DFT results

formula & symmetry & system & measured & theory & remark & calculated band gap [eV] \\
\hline
Cs$_3$NaAg$_2$Si$_3$Te$_9$ & No. 198 & - & - & HSE06 & - & 2.2 \\
ZrBr$_2$ & No. 194 & - & - & HSE06 & - & 1.1 \\
CsGaTe$_2$ & No. 15 & - & - & DD-RSH-CAM with spin-orbit coupling & - & 2.6 \\
SrCN$_2$ & No. 58 & - & - & DD-r²SCANH with spin-orbit coupling & - & 6.1 \\
chalcopyrite CuGaSe$_2$ & - & - & band gap 1.67 eV (chalcopyrite, direct) & r²SCAN & - & 0.6 \\
Cs$_3$KRe$_2$N$_6$ & No. 36 & - & - & DD-r²SCANH with spin-orbit coupling & - & 3.2 \\
Tl$_2$S$_5$ & No. 19 & - & Tl2S5 (phase not stated): band gap 1.5 eV & HSE06 & - & 2.4 \\
TlAlF4 & P4/mmm & - & - & HSE06 & - & 5.5 \\
PbSe$_4$ & No. 19 & - & - & HSE06 & - & 1.5 \\
Ba$_3$Sr$_2$In$_2$Se$_6$ & No. 166 & - & - & HSEsol & - & 1.0 \\
Li$_3$ScAt$_6$ & No. 12 & - & - & HSE06 & - & 2.8 \\
SiP & No. 194 & start: r²SCAN & SiP (Cmc21): band gap 1.71 eV & GW (G0W0@r²SCAN) & - & 1.2 \\
LiAgCdSnSe4 & I-4 & - & - & HSE06 & - & 1.5 \\
Be$_4$SeO$_7$ & No. 216 & - & - & r²SCAN & - & 0.8 \\
Cd$_2$Ni$_2$SnSbO$_8$ & No. 10 & - & - & r²SCAN & - & 0.0 \\
Ge$_2$ON$_2$ & No. 38 & - & - & r²SCAN & - & 3.2 \\
NaAlTi7O16 & Pmm2 & - & - & B3LYP & - & 4.4 \\
Sm$_2$Hg$_2$W$_3$O$_{12}$(SO$_4$) & No. 1 & - & - & HSE06 & 4f levels left out & 3.9 \\
Ba$_2$Hg$_3$S$_2$ & No. 129 & - & - & r²SCAN & - & 0.0 \\
MgGa2GeN4 & I-42m & - & - & HSE06 & - & 3.4 \\
Na$_4$ReO$_5$ & No. 2 & - & - & HSE06 & - & 1.6 \\
InAl4N5 & Cmc21 & - & Al0.8In0.2N (alloy, P63mc): band gap 4.44 eV (film, in the basal plane, 300 K, spectroscopic ellipsometry) & HSE06 & - & 3.4 \\
GeO$_2$ & No. 122 & - & GeO2 (amorphous): optical gap 5.63 eV & r²SCAN & - & 4.6 \\
Ba$_6$Sr$_3$CaGe$_4$N$_{12}$ & No. 1 & - & - & HSE06 & - & 2.5 \\